Simulation summary

Cu4S3O in I-42m, #121, 5 GPa by DFT (PBEsol) -> DOS within ~0.2 eV of E_F 0.410 states/eV per atom
barium yttrium oxide (BaY2O4) in Fd-3m, #227 by HSE06 hybrid DFT -> formation energy -3.42 eV/atom
Ti2VC2Si in P3m1 by vdW-DF2 -> DOS within ~0.4 eV of E_F 0.437 states/eV per atom
β-GaS in P63/mmc, +3.38% shear strain between [1-100] and [11-20] by HSE06+D3 (remark: without LO-TO splitting) -> highest Γ-point phonon frequency 368 cm^-1 [experimental value: unstrained GaS (layered hexagonal, P63/mmc): highest zone-centre phonon = 359 cm⁻¹ (Raman spectroscopy)]
RbRhTe2 in R3m, #160 by vdW-DF2 -> average electron effective mass 0.26 m_0
CaZnGe in P4/nmm, #129 by DFT (PBEsol) -> lowest optical-branch frequency at the BZ center (negative for an imaginary mode) 84.97 cm^-1
Ti3TaAl2C2 in P3m1, #156, lattice parameters set to Ti3TaIn2C2 values by DFT (PBEsol) -> DOS within ~0.2 eV of E_F 0.391 states/eV per atom
Ga2AlAs3 in C222 by HSE06 hybrid DFT -> calculated E_g 1.78 eV
CaAs2O6 in P-31m by MS2 -> calculated E_g (direct) 4.318 eV
La4Sc in R-3m, #166, 2 GPa by DFT (PBEsol) (remark: without LO-TO splitting) -> highest Γ-point phonon frequency 156 cm^-1
AgAuS2 in C2/m, #12, +2% [100] uniaxial strain, lateral dimensions fixed by DFT-LDA (remark: without LO-TO splitting) -> highest Γ-point phonon frequency 319 cm^-1
AuZn2Al in I-4m2, on the lattice of CuZn2Al by TM -> calculated E_g 0.00 eV